According to r2SCAN, CaMn3GaAl7Te16 (P1) has a heat of formation of -0.6 eV/atom.

According to r2SCAN, TiWC2(20-21) (P63/mmc, hexagonal) has a surface energy γ of 3.0 J m⁻².

At the r2SCAN level, Sc2TaC2Br (P-3m1, trigonal) shows a bulk modulus of 135 GPa.

At the PBEsol level, ordered Ba0.5Ca0.5Pt2 (F-43m, cubic) shows a mass density of 13.63 g cm⁻³ and an electronic density of states at the Fermi level N(EF) of 0.80 per eV per atom.

At the r2SCAN+rVV10 level, CsScTe3 (Cmcm, orthorhombic) shows a V/N of 37 Å³/atom.

At the r2SCAN level, Li4Sc3Zr7Ir8Cu3Sn6Sb4 (Pm) shows a heat of formation of -0.8 eV/atom.

At the r2SCAN level, Gd10Lu3Sc3O24 (R-3, rhombohedral) (remark: the magnetic order is undecided) shows a magnetization M of 0.0 μB/atom.

According to r2SCAN+U, CdV7F16 (Immm, orthorhombic) (remark: the magnetic order is undecided) has a highest magnetic moment on any atom of 2.30 μB, a magnetization of 0.11 T and an energetic preference for ferromagnetism over the lowest-lying alternative ordering of -3 meV per magnetic atom.

At the r2SCAN+rVV10 level, the (001) surface of AgBi2Te4 (C2/m) shows a surface energy γ of 0.2 J m⁻².

According to r2SCAN, Ba5(BO3)3Br (P63/m, hexagonal) has a mass density of 4.74 g cm⁻³, an energy above the lowest-energy combination of other phases of 116 meV/atom and a cohesive energy Ec of 5.98 eV/atom.

At the r2SCAN level, Fe7AlB6 (P-1) shows a highest magnetic moment on any atom of 2.89 μB, a magnetization of 1.37 T, an unsigned degree of spin polarisation at EF of 34 % and an energetic preference for ferromagnetism over the lowest-lying alternative ordering of 18 meV per magnetic atom.

At the r2SCAN+rVV10 level, BaIr2B2 (I4/mmm) shows a magnetization M of 0.0 μB/atom.

At the r2SCAN+rVV10 level, Ag8MnIn7Te12Se3I (P1, triclinic) shows a mass density of 5.84 g cm⁻³, an energy above the lowest-energy combination of other phases of 24 meV/atom and a cohesive energy Ec of 3.08 eV/atom.

According to r2SCAN, Y4Au3ZnPb4 (P-43m) has a magnetization M of 0.0 μB/atom.

According to HSE06+D3, lithium indium telluride (I-42d, tetragonal) has a V/N of 31 Å³/atom.

According to HSE06, LuGaZrSn4O13 (C2/m, monoclinic) has a calculated bandgap of 3.5 eV.

According to r2SCAN+U, Ca8Mn7Si17O48 (P1) has a heat of formation of -3.0 eV/atom.

According to r2SCAN, Sm2TaC2N (P-3m1, trigonal) has a bulk modulus of 193 GPa.

According to r2SCAN, Ti2TlC MAX phase has a magnetization M of 0.0 μB/atom.

According to HSE06 with spin-orbit coupling, MgPtTe (F-43m, cubic) has a calculated bandgap of 0.0 eV.

According to r2SCAN, ScMoGaGe3 (C2, monoclinic) has a heat of formation of -0.3 eV/atom.

At the r2SCAN level, Rh3In5GaTe (Fmm2, orthorhombic) shows a heat of formation of -0.4 eV/atom.

According to r2SCAN, ThAsS (P4/nmm, tetragonal) has a mass density of 8.31 g cm⁻³, an energy above the lowest-energy combination of other phases of 29 meV/atom, a cohesive energy Ec of 5.68 eV/atom and an electronic density of states at the Fermi level N(EF) of 0.34 per eV per atom.

According to r2SCAN+rVV10, H(i) in Pb3BiTe4 (Pm-3m, cubic) (remark: sensitive to the k-mesh) has a binding energy Eb of one inserted H atom of -0.82 eV.

At the HSE06 level, DyYGaAlO6 (P-1, triclinic) (remark: 4f levels left out) shows a calculated bandgap of 6.9 eV.

At the r2SCAN, against HSE06's band edges level, Vac(F) in tetragonal lanthanum oxyfluoride shows an EC − ED of 2.12 eV, an EA − EV of 5.28 eV and a deepest defect transition level, from the nearer of the VBM and CBM of 2.12 eV.

According to r2SCAN+rVV10, ilmenite potassium metaantimonate(0001) has an ionization energy of 4.2 eV.

According to r2SCAN, tetragonal gadolinium molybdate has a V/N of 17 Å³/atom. In experiments on Gd2Mo3O12 (C2/c), the volume is 13.74 Å³/atom (300 K, diffraction).

According to HSE06, Ti2GeO6 (I41/amd, tetragonal) has a heat of formation of -2.7 eV/atom.

At the r2SCAN+rVV10 level, KSrCa3Co8GaGe7 (I4mm, tetragonal) shows a bulk modulus of 41 GPa.

At the r2SCAN+rVV10 level, CsAg2I3 (P-4m2) shows a heat of formation of -0.8 eV/atom.

At the r2SCAN level, interstitial H in CoNiBeSi (P4/nmm) shows a binding energy Eb of one inserted H atom of -1.34 eV, a ΔV on adding one H atom of 3.8 Å^3 and a total magnetic moment of the cell with one extra H atom relative to the pristine cell of 0.61 μB.